With PET-MAD-S 1.6 (machine-learned potential), we obtain for rhombohedral B2 Si1 Ta1 (R-3m, no. 166) a formation energy of 0.3 eV/atom.
In the lab, GeTe (R3m) shows a formation enthalpy of -32.64 kJ/mol (298 K). With GGA-PBE, we obtain for rhombohedral GeTe a formation energy of -0.1 eV/atom.
As measured, Cu3SbS4 (I-42m) has a formation enthalpy of -248 kJ/mol, or -0.321 eV/atom (powder, 298 K, EMF). Calculations on famatinite (Cu3SbS4) with PET-MAD-S 1.6 (machine-learned potential) yield a formation energy of -0.3 eV/atom.
Calculations on HfNbCN (I41md) with GGA-PBEsol yield a formation energy of -1.2 eV/atom.
Calculations on tetragonal Mg1 O3 Zn2 (I4/mmm, no. 139) with SevenNet-l3i5 (machine-learned potential) yield a formation energy of -1.8 eV/atom.
With PET-MAD-S 1.6 (machine-learned potential), we obtain for tetragonal C3 Ti2 Zr1 (I4/mmm, no. 139) a formation energy of -1.0 eV/atom.
With r2SCAN+SOC, we obtain for tetragonal Cu1 Ga2 Ir1 (P4/mmm, no. 123) a formation energy of -0.2 eV/atom.
With GGA-PBEsol, we obtain for tetragonal C2 Ta1 Ti1 (P4/mmm, no. 123) a formation energy of -0.9 eV/atom.
Calculations on hexagonal Rh1 Ru3 (P-6m2, no. 187) with GGA-PBE (remark: doubtful: it includes the strain energy of another functional's geometry) yield a formation energy of 0.0 eV/atom.
Calculations on tetragonal B1 In1 Sb2 (P-4m2, no. 115) with GGA-PBEsol yield a formation energy of 0.4 eV/atom.
Calculations on rhombohedral Mg1 S3 Si1 (R-3, no. 148) with LDA yield a formation energy of -1.0 eV/atom.
With r²SCAN, we obtain for IrCu2 (I4/mmm) a formation energy of 0.1 eV/atom.
Calculations on cubic Se1 Sr4 Te3 (Pm-3m, no. 221) with PET-OMAD-S (machine-learned potential) yield a formation energy of -1.8 eV/atom.
With SevenNet-0 (machine-learned potential), we obtain for TiAgAl2 (I-4m2) a formation energy of -0.2 eV/atom.
Calculations on tetragonal Al1 N2 Sc1 (P-4m2, no. 115) with GGA-PBEsol yield a formation energy of -1.5 eV/atom.
With PET-OMAD-S (machine-learned potential), we obtain for YTi3N4 (Pm-3m) a formation energy of -1.7 eV/atom.